Simulation summary

compound, space group, functional, result, experimental value
S2 W1(0001) surface, P6₃/mmc, r²SCAN+rVV10, E_vac − E_VBM 5.53 eV, "S2 W1 (R3m): ionisation energy = 5.74 eV (film, 1 layer)"
Ba4Ni3O9, P321, r²SCAN+U, calculated density 6.35 g/cc; ΔE vs. competing phases -6 meV per atom, -
TaO(AsO4), C2, r²SCAN, bulk modulus 77 GPa, -
O2 Sn1 Zn1, Pnnm, TASK, calculated electronic band gap 2.48 eV, -
Mn20 Si7 Ti1, R3̄, r²SCAN, V/N 11.3 Å3/atom, -
B1 N1, P4₂/mmc, r²SCAN, ΔEf 0.03 eV per atom, "B1 N1 (hexagonal, P63/mmc): formation enthalpy = -1.307 eV/atom (298 K)"
CsRbMgHg2Te4, Ima2, r²SCAN+rVV10, V/N 37.1 Å3/atom, -
CaLu3CO3, Pmmm, r²SCAN, ΔEf -2.60 eV per atom, -
B15 H2 Sr1 Y2, I4/mmm, r²SCAN, calculated density 3.55 g/cc; ΔE vs. competing phases 91 meV per atom; atomisation energy per atom 5.85 eV per atom; density of states at the Fermi energy 0.09 per eV per atom, -
Cu1 Li1 Sb1(100) surface, F4̄3m, r²SCAN, work function φ 4.27 eV, -
β-V₂O(PO₄), I4₁/amd, r²SCAN, shear modulus G 96 GPa; Young's modulus E 244 GPa, -
ScZr2N2S2, R-3m, rev-vdW-DF2, V/N 15.6 Å3/atom, -